Calculated properties

Q: What does rVV10 give for V3Se2 in I4/mmm?
A: The minimum optical phonon frequency ω_min at the Γ point (imaginary modes negative) is 63.32 1/cm.

Task: estimate the HSE result for ZrMoSe3Te in P3m1 (remark: doubtful: it includes the strain energy of another functional's geometry).
Answer: enthalpy of formation -0.82 eV/atom

Task: estimate the AM05 result for K3AlP2 in Ibam (+1.6% biaxial strain in the (001) plane).
Answer: calculated min. direct gap 0.860 eV

Q: What does GGA-PBEsol give for Nb5Mo3 in Cmmm?
A: The bulk modulus K is 218 GPa.

Task: estimate the MS-PBEl result for VWSe2Te2 in P3m1.
Answer: magnetization M 0.16 Bohr magnetons per atom

Task: estimate the N12-SX result for In2Ga3N3As2 in R3m.
Answer: calculated band gap 0.00 eV

Task: estimate the GLLB-SC result for ordered K1.5Rb0.5GeAs2 in Cm (-1% uniaxial strain along [100]).
Answer: calculated min. direct gap 2.188 eV

Q: What does LDA (VWN) give for MgZnHgCl6 in Cm (remark: doubtful: it includes the strain energy of another functional's geometry)?
A: The formation energy referenced to the C2/m phases of MgHg2Cl6 and MgZn2Cl6 is 7.589 meV atom⁻¹.

Task: estimate the HSE result for Ba2IrO4 in I4/mmm (+3.6% shear strain between [100] and [001]).
Answer: calculated band gap 0.00 eV
Experimentally, Ba2IrO4 (I4/mmm) has a band gap of 0.11 eV (film, 295 K, optical absorption edge).

Q: What does r²SCAN give for Ti3MoW2Ge2Si in Amm2?
A: The volumetric mass density is 9.353 g/cm³, the mean NN distance is 2.559 Å, the a is 3.272 Å, the cell parameter along the b axis is 12.11 Å, the c-axis lattice parameter is 6.995 Å and the average distance d_avg from Mo to the 4 nearest atoms is 2.526 Å.

Task: estimate the r2SCAN+D3(BJ) result for Sn2TaSe4Te2 in C2/m (+1% biaxial strain in the (001) plane) (remark: without LO-TO splitting).
Answer: highest Γ-point phonon frequency 216 1/cm

Task: estimate the HSE result for Sr4PtPd in P-1.
Answer: calculated band gap 0.00 eV

Task: estimate the GGA-PBEsol result for ZnIn4N4S in R3m (-2% biaxial strain in the (0001) plane).
Answer: total energy per atom referenced to zero strain 10.20 meV atom⁻¹ and direction-averaged in-plane stress σ_ip (positive for tension) -5.146 GPa

Task: estimate the PET-OMAD-S (machine-learned potential) result for YRuIr in Imma (+3% biaxial strain in the (001) plane, other dimensions held).
Answer: total energy per atom referenced to zero strain 36.30 meV atom⁻¹ and direction-averaged in-plane stress σ_ip (positive for tension) 10.44 GPa

Task: estimate the GGA-PBEsol result for YTe in P4/nmm (on the lattice of ScTe).
Answer: ρλ figure of merit for basal-plane transport 13.81 10⁻¹⁶ Ω m² and c-axis resistivity–mean free path product 31.16 10⁻¹⁶ Ω m²

Task: estimate the PET-OMat-S (machine-learned potential) result for Na2LiInBr2Cl4 in P1 (+0.8% uniaxial strain along [100]).
Answer: total energy per atom referenced to zero strain 0.141 meV atom⁻¹ and axial stress under uniaxial loading (tensile positive) 0.204 GPa